Task: estimate the DFT-LDA result for Li2Zn2PAs in R3m.
Answer: calculated band gap 0.74 eV

Task: estimate the SevenNet-0 (machine-learned potential) result for Pr2CN2O2 in P-3m1, trigonal (-0.75% [11-20] uniaxial strain).
Answer: volume 16.3 Å³ per atom

Q: What does PET-OMat-S (machine-learned potential) give for CaF2-type nickel disilicide (remark: without LO-TO splitting)?
A: The highest zone-center phonon is 300 cm⁻¹.

Q: What does DFT (PBEsol) give for Hf2ZrTiSi4 in Pm?
A: The volume is 16.3 Å³ per atom.

Q: What does DFT-LDA give for ordered Hf0.25Zr0.75O2 in C222, orthorhombic?
A: The elastic Debye temperature is 366.8 K.

Q: What does PW91 give for silver hydrogen fluoride in R-3m, rhombohedral (4 GPa)?
A: The calculated band gap is 1.50 eV.

Q: What does MACE-MPA-0 (machine-learned potential) give for Cu3Fe3Sb2 in P-4m2, tetragonal?
A: The bulk modulus is 113 GPa.

Task: estimate the r2SCAN meta-GGA result for NbRuBa2O6 in P4/mmm, tetragonal (+2% [110] uniaxial strain).
Answer: density of states within about 0.2 eV of the Fermi level 0.205 states/eV per atom, spin polarisation near the Fermi level -72.72 %, largest spin moment on one atom 0.886 μB, energy relative to the unstrained cell 3.885 meV/atom and uniaxial stress, positive in tension 4.883 GPa

Q: What does DFT-LDA give for W6C5 in C2/m (+1.5% uniaxial strain along [100], other dimensions held)?
A: The mean distance to the nearest neighbour is 2.141 Å, the shortest distance from W to its first shell of neighbours is 2.117 Å and the longest distance from W to its first shell of neighbours is 2.295 Å.

Task: estimate the DFT (PBE) result for V2S5 in Cmmm.
Answer: density 2.832 g/cm³, mean distance to the nearest neighbour 2.269 Å, lattice constant a 4.618 Å, lattice constant b 14.75 Å, lattice constant c 4.513 Å and shortest distance from V to another atom 2.210 Å
Experiment gives V2S5 (phase not stated) a density of 3 g/cm³ (288 to 298 K).

Task: estimate the DFT (PBEsol) result for Ga2AlN3 in P3m1 (+1.6% biaxial strain in the (10-10) plane).
Answer: calculated band gap 2.07 eV
In experiments on Ga2AlN3 (alloy, P63mc), the band gap is 4.09 eV (film, photoluminescence peak).

Task: estimate the PET-OMat-S (machine-learned potential) result for ordered Zn3P1.5As0.5 in R-3m, rhombohedral.
Answer: bulk modulus 67 GPa

Q: What does DFT-LDA give for SnPb3STe3 in P4/mmm, tetragonal (under biaxial strain of -0.5% in the (001) plane)?
A: The volume is 29.6 Å³ per atom.

Task: estimate the DFT-LDA result for rock-salt ZrN in Fm-3m.
Answer: density of states within about 0.2 eV of the Fermi level 0.320 states/eV per atom, mean Fermi velocity 10.51 10⁵ m/s, shear modulus (Hill average) 169.3 GPa, Young's modulus (Hill average) 423.7 GPa, elastic constant C11 625.6 GPa and elastic constant C12 113.5 GPa
In the lab, it shows a shear modulus of 157 GPa (cubic rocksalt), a Young's modulus of 510 GPa (fcc), a C11 of 471 GPa (rock salt) and a C12 of 88 GPa (295 K, neutron scattering).

Task: estimate the DFT-LDA result for dicopper oxide in Pn-3m, cubic.
Answer: shear modulus (Hill average) 3.55 GPa, Young's modulus (Hill average) 10.55 GPa, elastic constant C11 160.7 GPa, elastic constant C12 144.3 GPa and elastic constant C44 1.86 GPa
When it is measured, the shear modulus is 10.35 GPa (Cu2O type, Hill average from single-crystal elastic constants, ultrasonic pulse), the Young's modulus is 30.12 GPa (cuprite, 293 K), the C11 is 121 GPa (cuprite, simple cubic, quoted earlier experiment), the C12 is 108.6 GPa (cuprite, 293 K) and the C44 is 12.1 GPa (pulse-echo).

Q: What does PET-OMat-S (machine-learned potential) give for Mo6WC7 in Cm, monoclinic (under biaxial strain of +2% in the (100) plane)?
A: The energy relative to the unstrained cell is 16.75 meV/atom and the mean in-plane stress, positive in tension is 12.63 GPa.

Task: estimate the DFT (PBEsol) result for ordered In0.75Ga0.25As in Pmm2, orthorhombic.
Answer: elastic Debye temperature 252.7 K

Q: What does PET-OMAD-S+D3(BJ) (machine-learned potential) give for ordered In0.5Al0.5As0.5Sb0.5 in Ima2, orthorhombic (Ima2 site ordering)?
A: The volume is 27.5 Å³ per atom.

Task: estimate the RPBE result for Pt3PdGe2Si2 in Pm, monoclinic.
Answer: calculated band gap 0.00 eV

Task: estimate the GFN1-xTB (tight binding) result for ordered Sn0.5Si1.5GeC in Cmm2, orthorhombic.
Answer: elastic Debye temperature 419.0 K

Task: estimate the BLYP result for ordered Hf0.5Zr0.5O2 in P-4m2, tetragonal.
Answer: calculated smallest direct gap 4.172 eV

Task: estimate the DFT (PBEsol) result for rock-salt vanadium monoxide in Fm-3m, cubic (under biaxial strain of +3% in the (110) plane, other dimensions fixed).
Answer: magnetic moment 0.00 μB per atom

Task: estimate the HSE06@PBE result for MgKSb in P4/nmm, tetragonal (under biaxial strain of -4.5% in the (001) plane).
Answer: calculated band gap 2.11 eV

Q: What does DFT (PBE) give for CdPb2Te3 in P-3m1?
A: The volume is 32.8 Å³ per atom.

Task: estimate the DFT (PBEsol) result for rock-salt indium(III) nitride in Fm-3m, cubic (at the lattice parameters of ZrN).
Answer: calculated smallest direct gap 1.411 eV
When unstrained InN (P63mc) is measured, the band gap is 0.7 eV (approximate).

Task: estimate the SevenNet-l3i5 (machine-learned potential) result for Zn4WO7 in F-43m (+1% biaxial strain in the (111) plane).
Answer: volume 13.8 Å³ per atom

Q: What does DFT (PBE) give for ordered PbZr0.5Ti0.5O3 in R3m, rhombohedral (remark: doubtful: it includes the strain energy of another functional's geometry)?
A: The energy relative to the Amm2 structure is -1.05 meV/atom.

Q: What does DFT-LDA give for 1T-platinum diselenide in P-3m1, trigonal?
A: The volume is 19.2 Å³ per atom.
Measurements on it find a volume of 20.18 Å³/atom (diffraction).

Q: What does DFT-LDA give for cubic lanthanum cobalt oxide (3 GPa)?
A: The density of states within about 0.2 eV of the Fermi level is 0.842 states/eV per atom, the spin polarisation near the Fermi level is -79.00 % and the largest spin moment on one atom is 1.163 μB.

Task: estimate the PET-OMat-S (machine-learned potential) result for ScYSi in I4/mmm, tetragonal (remark: without LO-TO splitting).
Answer: highest zone-center phonon 265 cm⁻¹

Q: What does MACE-MPA-0 (machine-learned potential) give for AgScO2 in P3m1 (remark: doubtful: the cell is unstable against strain in DFT)?
A: The bulk modulus is 74 GPa.

Q: What does PBE+D3(BJ)-ATM give for a nanosheet of cuprous sulfate?
A: The ionization energy is 5.42 eV.